First-principles data

formula & space group & system & method & remark & result & measured \\
\hline
zinc-blende beryllium sulphide & - & ε_biax = -0.75% in the (111) plane & mBJ & - & theoretical E_g 4.3 eV & unstrained BeS (F-43m): band gap = 5.5 eV \\
ordered CdSe₀.₅Te₀.₅ & P4̄m2, tetragonal & +1% [100] uniaxial strain & DFT-r2SCAN & - & m_e* 0.09 m0 & - \\
LaAuCu2 & Amm2 & - & r2SCAN+D4 & - & theoretical E_g 0.0 eV & - \\
bismuth tetroxide (BiO₂) & C2/c, monoclinic & ε_biax = +1.5% in the (100) plane & DFT-HSE06 & - & cell parameter a 12.36 angstrom; b lattice parameter 5.196 angstrom; lattice parameter c 5.777 angstrom; theoretical density 8.855 g cm⁻³; average nearest-neighbour interatomic distance 2.102 angstrom; shortest bond length from Bi to its first coordination sphere 2.086 angstrom & BiO2 (C2/c): a = 12.367, b = 5.118, c = 5.567 Å (powder diffraction, on the paper's own axes) \\
C₄H₉N₅ & C2/c, monoclinic & ε_biax = -1% in the (001) plane & rVV10 & - & strain energy per atom 0.204 meV per atom; mean in-plane stress (negative in compression) -0.406 GPa & - \\
Ne & Im-3m & - & HSE06+D3 & doubtful: two programs disagree under rVV10 & cell volume per atom 19 Å^3/atom & - \\
germanium-III & - & ε_biax = -1.5% in the (100) plane & DFT-PBEsol & - & median photon energy of the optical transitions 2.016 eV; strain energy per atom 4.247 meV per atom; mean in-plane stress (negative in compression) -2.244 GPa & - \\
Al₃Cu₂ & P3̄m1, trigonal & +2.4% [11̄00] uniaxial strain & DFT-r2SCAN & - & cell parameter a 4.161 angstrom; lattice parameter c 4.981 angstrom; theoretical density 4.710 g cm⁻³; average nearest-neighbour interatomic distance 2.454 angstrom; shortest bond length from Al to its first coordination sphere 2.442 angstrom; longest Al bond length in the first coordination shell 3.039 angstrom & unstrained Al3Cu2 (P-3m1): a = 4.106, c = 5.094 Å (powder) \\
Ga₂Ni₂Sr & I4/mmm, tetragonal & keeping the SrNi₂Si₂ lattice & DFT (LDA) & - & density of states within about 0.2 eV of the Fermi energy 0.700 states/eV per atom & - \\
In₄Ga₃As₄Sb₃ & R3m, rhombohedral & ε_biax = -1% in the (0001) plane & SOGGA11 & - & strain energy per atom 2.107 meV per atom; mean in-plane stress (negative in compression) -1.060 GPa & - \\
FeInMgCl₆ & P312, trigonal & - & MACE-MPA-0 (machine-learned potential) & - & bulk modulus K 8 GPa & - \\
C₄H₁₂Br₄FeP & F4̄3m, cubic & P = 0.5 GPa & r2SCAN+D3(BJ) & - & cell volume per atom 14 Å^3/atom & - \\